We ran DFT (r2SCAN) on O1 Sc5 [C2/c, No. 15] and found that its mass per unit volume is 3.27 g/cm^3, its energy above the lowest-energy combination of other phases is 92 meV atom⁻¹, its cohesive energy E_c is 4.81 eV/atom and its density of states at the Fermi level is 0.85 per eV per atom.

We ran DFT (PBEsol) on Ba8 Ga3 [P-1, No. 2] and found that its volume is 39.3 Å³/atom.

We ran DFT (PBEsol) on the (1 0 0) face of sinoite (disilicon dinitride oxide) and found that its surface energy γ is 2.55 J m⁻².

When the (0 0 1) Ga1 Ge2 Li1 Ni4 Zn4 surface [Imma, No. 74] is calculated with RPBE (remark: on the Zn side of (001), C next to Li and Ni, O to Li and Zn), the RPBE activation energy for CO2 dissociation from the gas phase is 0.67 eV and the DFT-RPBE transition state energy for dissociative chemisorption of CO2 is 0.67 eV.

We ran r²SCAN+U on Ca2Ni5O12 [P-1] and found that its calculated energy band gap is 1.16 eV.

When cobaltous fluoride (CoF2) [P42/mnm, No. 136] is calculated with r²SCAN+U, the magnetization M is 0.00 μ_B/atom.

When the (1 -1 0) Co1 Ni7 Si8 surface [P-1, No. 2] (no spin) is calculated with DFT (r2SCAN), the vacuum work function is 4.55 eV.

We ran DFT (r2SCAN) on a neutral V_Ca center in As2 Au2 Ca1 Rb1 [P-3m1, No. 164] (Ca-rich) and found that its energy of formation is 4.63 eV.

We ran HSEsol on Ag2 Mg1 Pb1 Se4 [I-4, No. 82] and found that its calculated energy band gap is 0.53 eV.

We ran DFT (r2SCAN) on Ac6 O12 W1 [R-3, No. 148] and found that its calculated energy band gap is 3.47 eV.

We ran hybrid DFT (HSE06) on chalcopyrite magnesium germanium diarsenide and found that its volume is 24.7 Å³/atom.

When CuRh2O4 [I41/amd] is calculated with r²SCAN+U, the mass per unit volume is 7.24 g/cm^3, the energy above the lowest-energy combination of other phases is 26 meV atom⁻¹ and the density of states at the Fermi level is 0.23 per eV per atom.

We ran hybrid DFT (HSE06) on SrGa12O19 [P63/mmc] and found that its electron complexity factor (HSE06) is 1, its effective mass m* of electrons along the axis of smallest mass from the HSE06 hybrid functional is 0.28 m₀, its maximum eigenvalue of the electron effective mass tensor at the HSE06 level is 0.32 m₀, its min[E_CB2(k) − E_CB1(k)] for k near the CBM (HSE06) is 0.26 eV, its assured N_v*K* for electrons (HSE06) is 1 and its assured DOS mass m_d* for electrons from HSE06 is 0.29 m₀.

When CsAgSiTe3 [Cmcm] is calculated with HSEsol, the formation energy is -0.46 eV/atom.

When H6 Li4 Ru1 [P4/mnc, No. 128] is calculated with r²SCAN+rVV10, the formation energy is -0.48 eV/atom.

When In2 Li2 Mg5 O9 [C2/m, No. 12] is calculated with r²SCAN+rVV10, the modulus of elasticity in shear is 104 GPa and the modulus of elasticity is 253 GPa.

When barium metaborate (BaB2O4) [R-3, No. 148] is calculated with r²SCAN+rVV10, the volume is 13.9 Å³/atom. When BaB2O4 (R3c) is measured, the volume is 13.85 Å³/atom (173 K, diffraction).

We ran DFT (r2SCAN) on the (11-20) Li1 Ni2 Sn2 surface [P-3m1, No. 164] (no spin) and found that its surface energy γ is 0.94 J m⁻².

We ran r²SCAN+rVV10 on the (0001) Ba2 La2 O5 surface [P-3m1, No. 164] and found that its valence band maximum below the vacuum level is 6.06 eV.

We ran DFT-LDA on Ag8 Re1 Sb7 Te16 [R-3m, No. 166] and found that its modulus of elasticity in shear is 23 GPa and its modulus of elasticity is 62 GPa.

We ran r²SCAN+rVV10 on Bi7 K3 Na3 Te14 [Pm, No. 6] and found that its volume is 34.6 Å³/atom.

When the (0001) surface of Ta(SeO3)F3 [R-3] is calculated with r²SCAN+rVV10, the surface energy γ is 0.13 J m⁻².

When Hf1 Se12 Tc1 Ti1 Zr3 [P1, No. 1] is calculated with r²SCAN+rVV10, the energy change from FM to the most stable non-FM ordering is -28 meV per magnetic atom.

We ran DFT (r2SCAN) on Al1 Ca1 Ga3 Li4 N8 Sr3 [P-1, No. 2] and found that its volume is 12.7 Å³/atom.

When La3 Mg3 Ni2 Zn1 [P-62m, No. 189] is calculated with DFT (r2SCAN), the magnetization M is 0.00 μ_B/atom.

We ran r²SCAN+U+rVV10 on K1 Mo1 O7 Re1 [Cmc21, No. 36] and found that its formation energy is -1.98 eV/atom.

When the (101) surface of NaO2 [Pnnm] is calculated with DFT (r2SCAN), the valence band maximum below the vacuum level is 4.07 eV.

When Al2 Ir3 Li2 Os3 Sn3 Ta5 [C2, No. 5] is calculated with DFT (r2SCAN), the modulus of elasticity in shear is 101 GPa and the modulus of elasticity is 260 GPa.

When Bi7 Cs3 O9 Te3 [P63, No. 173] is calculated with DFT (r2SCAN), the mass per unit volume is 6.10 g/cm^3, the energy above the lowest-energy combination of other phases is 25 meV atom⁻¹ and the cohesive energy E_c is 3.46 eV/atom.

We ran r²SCAN+rVV10 on Ga10 Se13 [R3, No. 146] and found that its magnetization M is 0.00 μ_B/atom.

We ran hybrid DFT (HSE06) on Al2 Cr4 O9 [P-3c1, No. 165] and found that its calculated energy band gap is 4.85 eV.

We ran hybrid DFT (HSE06) on gadolinium orthotantalate (GdTaO4) [P21/c, No. 14] and found that its calculated energy band gap is 5.28 eV.